Simulation summary

When CuAu-type InGaP2 ((001)-plane biaxial strain: +3%) is calculated with PBE, the computed band-gap energy is 0.6 eV. As measured, unstrained Ga0.5In0.5P (alloy, F-43m) has a band gap of 1.98 eV.

We ran PBE on YTaO4 [P-4m2] and found that its directional harmonic mean hole mass ⟨1/mh*⟩⁻¹ is 1.421 mₑ.

When YIn2GaSb4 [#25] is calculated with r2SCAN (remark: doubtful: it includes the strain energy of another functional's geometry), the formation energy is -0.2 eV atom⁻¹.

We ran PBE0@PBE on CaZnO2 [#115] (+1.5% biaxial strain in (001), no Poisson relaxation) and found that its computed Eg (direct) is 4.023 eV.

When Ni3ISn2N [#160] is calculated with vdW-DF-cx, the electronic density of states near the Fermi level (within about 0.2 eV) is 0.467 states/eV per atom.

We ran HSE06@PBE on 6H-silicon carbide [#186] (input structure in space group P63mc) and found that its computed Eg (direct) is 4.159 eV. When SiC (cubic, F-43m) is measured, the smallest direct gap is 6.0 eV (300 K).

When diamond-cubic Ge [Fd-3m] is calculated with r2SCAN, the atomic volume is 23 Å^3/atom. In experiments on it, the volume is 22.64 Å³/atom (298 K, diffraction).

When Co2GeSi [#11] is calculated with LDA, the net magnetic moment μ is 0.0 μB per atom.

When Pb3TeO6 [#11] is calculated with LDA (remark: doubtful: it includes the strain energy of another functional's geometry), the formation energy is -1.1 eV atom⁻¹.

When TiMoNb2Co8 [#156] is calculated with SevenNet-0 (machine-learned potential), the softest optical mode frequency at q = 0 (negative if unstable) is 59.05 cm-1.

We ran PBE+D3(BJ) on Re2Mo2SSe7 [#156] and found that its atomic volume is 19 Å^3/atom.

When CsY2CAs [#99] is calculated with PBE, the bulk modulus is 25 GPa.

When NaLiS2 [P63/mmc] is calculated with HSEsol, the computed band-gap energy is 2.4 eV.

We ran PBE on PbCaHf2O6 [#123] (under 6 GPa) (remark: doubtful) and found that its directional harmonic mean hole mass ⟨1/mh*⟩⁻¹ is 0.512 mₑ.

We ran MACE-MPA-0 (machine-learned potential) on diiridium phosphide (Ir2P) [#225] and found that its atomic volume is 14 Å^3/atom. In experiments on it, the volume is 14.19 Å³/atom (diffraction).

We ran PBEsol on Ge3Si [#166] ((0001)-plane biaxial strain: +2%) and found that its unit cell dimension a is 4.045 Å, its c-axis lattice parameter is 38.52 Å, its density is 4.491 g/cm3, its mean NN distance is 2.432 Å, its smallest first-neighbour distance of germanium is 2.408 Å and its maximum distance from Ge to its first-shell neighbors is 2.470 Å.

We ran HSE06@PBE on Ge2N2O [#36] and found that its computed band-gap energy is 4.3 eV.

We ran LDA on LiCdAuSn [#216] (with the lattice vectors of LiMgAuSn) and found that its electronic density of states near the Fermi level (within about 0.2 eV) is 0.222 states/eV per atom and its average electron speed at the Fermi level is 10.71 10⁵ m/s.

When AlIn2GaO6 [R3] is calculated with MACE-MPA-0+D3(BJ) (machine-learned potential), the atomic volume is 11 Å^3/atom.

When CaCdF4 [#166] (+2.25% biaxial strain in (10-10), no Poisson relaxation) is calculated with GLLB-SC, the electron effective mass m* is 0.73 mₑ.

We ran PBEsol on an ultrathin sheet of In2Ga2SSe3 (in-plane εxx = εyy = -0.75%) (remark: doubtful) and found that its directional harmonic mean hole mass ⟨1/mh*⟩⁻¹ is 2.937 mₑ.

We ran r2SCAN on CsLuTi2O6 [#38] and found that its formation energy is -3.1 eV atom⁻¹.

We ran PBE0@PBE on InAl2Sb3 [P3m1] and found that its computed Eg (direct) is 2.172 eV.

We ran PBE on TlScTe2 [#123] and found that its atomic volume is 28 Å^3/atom.